Task: estimate the DFT (PBEsol) result for trigonal TeP2O6F2 [P-3, no. 147] (-1% biaxial strain in the (0001) plane).
Answer: theoretical minimum direct energy gap 3.963 eV

Task: estimate the r2SCAN meta-GGA result for Ga5SbAs4 [I-4].
Answer: cell volume per atom 23.9 Å³/atom

Task: estimate the DFT-LDA result for powellite (calcium molybdate).
Answer: formation enthalpy -2.91 eV atom⁻¹
When it is measured, the formation enthalpy is -1541.4 kJ/mol (single crystal, 298 K).

Task: estimate the r2SCAN meta-GGA result for orthorhombic tin dioxide [Fddd, no. 70].
Answer: cell volume per atom 13.7 Å³/atom
In the lab, SnO2 (P42/mnm) shows a volume of 11.91 Å³/atom (diffraction).

Task: estimate the DFT (PBEsol) result for Al2InP3 [P6322] (-1.2% biaxial strain in the (10-10) plane).
Answer: near-Fermi-level density of states (DOS, window half-width ≈ 0.4 eV) 0.299 states/eV per atom, total energy per atom referenced to zero strain 1.750 meV per atom and mean in-plane stress σ∥ (positive = tensile) -1.605 GPa

Task: estimate the DFT (PBEsol) result for trigonal Cd2Hg2STe3 [P3m1, no. 156].
Answer: lowest zone-center optical phonon frequency (negative if imaginary) 16.49 cm-1

Q: What does BEEF-vdW give for trigonal BaCaAg2As2 [P-3m1, no. 164] (-1% biaxial strain in the (11-20) plane) (remark: doubtful: the gap is so narrow that the bands may be crossed or inverted)?
A: The theoretical band gap Eg is 0.03 eV.

Q: What does rev-vdW-DF2 give for K2PbBiSb [Ima2]?
A: The near-Fermi-level density of states (DOS, window half-width ≈ 0.4 eV) is 0.606 states/eV per atom, the highest Γ-point phonon frequency of the simulation cell is 135.5 cm-1 and the mixing enthalpy with respect to Ibam K2PbSb2 and Ibam K2PbBi2 is 1.093 meV per atom.

Task: estimate the DD-r2SCANH result for PbGe2Te3 [Cm] (+2% biaxial strain in the (001) plane, other dimensions held).
Answer: theoretical band gap Eg 0.92 eV

Q: What does r2SCAN+SOC give for orthorhombic TiNb5 [Cmmm, no. 65] (at 2.5 GPa)?
A: The near-Fermi-level density of states (DOS, window half-width ≈ 0.2 eV) is 1.447 states/eV per atom.

Q: What does PET-OMat-S (machine-learned potential) give for trigonal BaInAlGe2 [P3m1, no. 156]?
A: The cell volume per atom is 27.6 Å³/atom.

Task: estimate the PET-MAD-S 1.6+D3(BJ) (machine-learned potential) result for rhombohedral ordered Ga0.8Al0.2N [R3m, no. 160].
Answer: B0 196 GPa